DFT results

- orthorhombic InBr [Cmcm, orthorhombic]: DFT (PBE) (remark: of the electrons alone, at long wavelengths) refractive index 2.60, optical birefringence 0.202
- cubic Ca3Al2Si3O12 [Ia-3d, cubic]: revPBE+D3 (remark: of the electrons alone, at long wavelengths) refractive index 1.79, optical birefringence 0.000; vs lab value: refractive index 1.734 (grossular, at 589 nm, approximate)
- monoclinic BaAl4Se7 [Pc, monoclinic]: revTPSS calculated smallest valence-to-conduction band separation at the same k-point 2.66 eV
- chalcopyrite MnGeP2: HSEsol calculated smallest valence-to-conduction band separation at the same k-point 2.29 eV
- monoclinic AuTeI [P2_1/c, monoclinic]: revTPSS calculated electronic band gap 1.15 eV; vs lab value: optical gap 0.9 eV (approximate value, spectral reflectance)
- Ruddlesden-Popper Sr2TiO4 [I4/mmm]: B3LYP (remark: the highest of several in any direction) ν_LO(Γ) 704 cm-1
- perovskite NdScO3: SCAN isotropic modulus of rigidity 90.0 GPa, Young's modulus (isotropic average) 231 GPa, orientation-averaged Poisson's ratio 0.282, elastic constant C11 290 GPa, elastic constant C12 115 GPa, elastic constant C13 132 GPa
- FeCr2O4 [Fd-3m]: AM05 V/N 10.1 Å3/atom; vs lab value: volume 10.50 Å³/atom (diffraction)
- antifluorite Na2Te, on the r2SCAN+rVV10 structure: G0W0@PBE calculated electronic band gap 3.64 eV
- NaCl-type RbI: r2SCAN0 compression modulus 11 GPa; vs lab value: bulk modulus 10.5 GPa (rocksalt, 298 K, isothermal, from compiled compressibilities)
- rhombohedral PtTe [R-3m, rhombohedral]: r2SCAN+D3 V/N 22.8 Å3/atom; vs lab value: volume 22.65 Å³/atom (diffraction)
- monoclinic Ba3Sr2Ti5O15 [C2/m, monoclinic]: LAK lattice constant a 16.927 Å, cell parameter along the b axis 5.647 Å, c 6.916 Å, ∠(a, c) 105.80 degrees
- β-MgMoO4 [C2/m]: DFT (PBEsol) V/N 13.4 Å3/atom; vs lab value: volume 13.23 Å³/atom (293 K, diffraction)
- wurtzite BeO: optB88-vdW calculated electronic band gap 7.73 eV; vs lab value: band gap 10.5 eV (wurtzite, approximate value)
- 3R-ZrCl2 [R3m]: DFT-LDA V/N 20.2 Å3/atom; vs lab value: volume 21.33 Å³/atom (diffraction)
- monoclinic Bi4O3(BO3)2 [P2_1/c, monoclinic]: B3LYP lattice constant a 11.315 Å, cell parameter along the b axis 6.785 Å, c 11.260 Å, ∠(a, c) 90.08 degrees
- Heusler Rh2MnSn: DFT (PBE) E_f -0.41 eV atom⁻¹
- HfPtSn [F-43m]: DFT-LDA lattice constant a 6.262 Å; vs lab value: a = 6.31 Å (diffraction)
- orthorhombic perovskite NdGaO3: rev-vdW-DF2 E_f -2.81 eV atom⁻¹
- HoPO4 [I41/amd]: optB86b-vdW compression modulus 154 GPa; vs lab value: bulk modulus 152 GPa (zircon, single crystal, 300 K, high-pressure single-crystal XRD)
- orthorhombic CoB [Pnma, orthorhombic]: HSE06+D3 calculated electronic band gap 0.07 eV; vs lab value: band gap 0 eV (a metal, no gap)
- cubic vacancy-ordered double perovskite Rb2TeI6: r2SCAN meta-GGA calculated electronic band gap 1.53 eV; vs lab value: Rb2TeI6 (P4/mnc): optical gap 1.43 eV (optical)
- cubic YAl2 [Fd-3m, cubic]: HSE06 hybrid DFT lattice constant a 7.871 Å; vs lab value: a = 7.863 Å (powder XRD)
- hexagonal perovskite Ba5Ta4O15: optB86b-vdW lattice constant a 5.796 Å, c 11.816 Å; vs lab value: a = 5.776, c = 11.82 Å (5H)
- B1 LiH: PBE0 ε_s 13.7; vs lab value: static permittivity 12.9 (298 K, lithium-7 isotope)
- Ni [Fm-3m]: optB88-vdW V/N 10.8 Å3/atom; vs lab value: volume 10.94 Å³/atom (293 K, diffraction)
- orthorhombic BaFeF4 [Cmc2_1, orthorhombic]: revPBE+D3 E_f -2.86 eV atom⁻¹
- pyrite-type MnTe2: PBE0 E_f -0.53 eV atom⁻¹; vs lab value: formation enthalpy -125.6 kJ/mol, or -0.4339 eV/atom
- zinc-blende InSb [F-43m, cubic]: optB88-vdW E_f -0.10 eV atom⁻¹; vs lab value: formation enthalpy -30.5 kJ/mol (cubic, 298 K)
- Fe2As [P4/nmm]: revPBE+D3 compression modulus 169 GPa; vs lab value: bulk modulus 168.6 GPa (high-pressure synchrotron X-ray diffraction)
- cubic perovskite TlMnCl3 [Pm-3m, cubic]: r2SCANh calculated smallest valence-to-conduction band separation at the same k-point 4.92 eV
- monoclinic BiCdO2Cl [P2_1/m, monoclinic]: HSE06 hybrid DFT lattice constant a 6.243 Å, cell parameter along the b axis 4.175 Å, c 7.580 Å, ∠(a, c) 97.81 degrees; vs lab value: a = 7.588, b = 4.14, c = 6.059 Å (293 K, powder X-ray diffraction, on the paper's own axes)